DFT results

| formula | symmetry | case | theory | remark | result | measured |
|---|---|---|---|---|---|---|
| GaAlN₂ | P3m1 | - | DFT (PBEsol) | - | hole eff. mass (directional harmonic avg.) 0.695 m_0 | - |
| vacancy-ordered double perovskite rubidium hexachlorostannate | Fm3̄m | uniaxially strained by -3% along [110] | MACE-MPA-0 (machine-learned potential) | - | volume per atom 31.1 Å³ per atom | unstrained Rb2SnCl6 (Fm-3m): volume = 28.94 Å³/atom (diffraction) |
| W3MoSi8 | C2/m | +1.5% uniaxial strain along [010] | MACE-MPA-0 (machine-learned potential) | - | volume per atom 13.6 Å³ per atom | - |
| zirconium germanate | P4̄m2 | - | AM05 | - | calculated direct gap Eg,dir 1.270 eV | - |
| NbMo₂WSe₈ | Pmm2 | - | rVV10 | - | mean density of states in a window of roughly ±0.4 eV centred on EF 0.367 states/eV per atom | - |
| Ca₂PF | P3̄m1 | - | DFT (PBE) | - | ΔEf -1.89 eV per atom | - |
| vanadium diselenide | - | sheet, uniaxial strain εxx = -0.5%, x ∥ shortest lattice vector | optB88-vdW | not the ground state; doubtful | mean density of states in a window of roughly ±0.2 eV centred on EF 0.698 states/eV per atom; spin polarisation in the vicinity of the Fermi level -13.95 %; maximum local spin moment 0.326 μB | - |
| tantalum | Im3̄m | - | DFT (LDA) | - | bulk modulus 220 GPa | bulk modulus = 194 GPa (bcc, isothermal, Birch-Murnaghan fit, static compression) |
| Fe₃Pt₂Ni₃ | Pmmm | biaxially strained by +1% in the (010) plane, cell otherwise fixed | DFT (PBE) | - | mean density of states in a window of roughly ±0.2 eV centred on EF 0.654 states/eV per atom; spin polarisation in the vicinity of the Fermi level -48.18 %; maximum local spin moment 2.973 μB | - |
| dinickel germanide | P6₃/mmc | at 5 gigapascals | DFT (r2SCAN) | - | relative volume change -2.381 % | - |
| titanium aluminide | Cmmm | lattice fixed to that of MoAl | DFT (PBEsol) | without LO-TO splitting | maximum zone-center phonon frequency (no LO-TO splitting) 382 cm^-1 | - |
| ZrNb₄VN₆ | P3m1 | at 8 gigapascals | PET-OMat-S (machine-learned potential) | - | volume per atom 10.6 Å³ per atom | - |
| PbGe5C2 | P3m1 | - | optB88-vdW | - | ΔEf 1.11 eV per atom | - |
| bcc indium | - | - | DFT (PBEsol) | - | mean density of states in a window of roughly ±0.2 eV centred on EF 0.451 states/eV per atom; average vF 15.32 10⁵ m/s | - |
| InGaO₃ | C2/m | at 4 gigapascals | DFT (PBEsol) | - | volume per atom 11.3 Å³ per atom | InGaO3 (P63/mmc) at ambient pressure: volume = 11.42 Å³/atom (diffraction) |
| Al₃PAs₂ | P3m1 | - | PBE+D2 | - | ΔEf -0.51 eV per atom | - |
| wurtzite silicon carbide | - | uniaxially strained by +2.4% along [11̄00] | DFT (PBEsol) | without LO-TO splitting | maximum zone-center phonon frequency (no LO-TO splitting) 818 cm^-1 | unstrained SiC (3C (zinc blende), F-43m): highest zone-centre phonon = 797.5 cm⁻¹ (292 K, FTIR reflectance) |
| Pd₃Ag | I4/mmm | - | EAM (force field) | - | volume per atom 15.2 Å³ per atom | - |
| MnFePd | P3m1 | - | DFT (PBEsol) | not the ground state; doubtful | mean density of states in a window of roughly ±0.2 eV centred on EF 0.890 states/eV per atom; spin polarisation in the vicinity of the Fermi level -13.06 % | - |
| zuktamrurite (iron diphosphide) | - | - | DFT (r2SCAN) | - | bulk modulus 191 GPa | - |
| zirconium disulfide | - | sheet, uniaxial strain of +4% parallel to the shortest primitive vector, no Poisson relaxation | PET-MAD-S 1.6+D3(BJ) (machine-learned potential) | - | strain energy 14.32 meV/atom; in-plane uniaxial stress (+ tensile, − compressive) 2.859 N/m | - |
| InGa₂PAs₂ | P3m1 | uniaxially strained by -2.4% along [11̄00] | DFT (PBE) | - | strain energy 3.886 meV/atom; uniaxial normal stress (compression negative) -2.161 GPa | - |
| wurtzite indium antimonide | P6₃mc | - | DFT (r2SCAN) | - | volume per atom 35.2 Å³ per atom | InSb (F-43m): volume = 33.98 Å³/atom (diffraction) |
| Ba₂AgSb | Fm3̄m | +0.5% isotropic strain within the (110) plane | MACE-MPA-0 (machine-learned potential) | - | lowest optical phonon frequency at Γ (imaginary shown as negative) 56.49 cm^-1 | - |